First-principles data

According to r2SCAN+rVV10, Rb2Ce2ZrSe6 in C2/m has an atomic volume of 33.3 Å³ per atom.

According to r2SCAN+rVV10, C4H4Mo2N2O6 in Pbca has an atomic volume of 10.9 Å³ per atom. Measurements on C4H4Mo2N2O6 (Pbca) find a volume of 10.90 Å³/atom (293 K, diffraction).

At the r2SCAN+U level, triclinic SnSc₂FeO₆ in P1 shows an atomic volume of 11.7 Å³ per atom.

According to DFT-r2SCAN, orthorhombic TiLa₂S₅ in Pnma has an atomic volume of 21.2 Å³ per atom.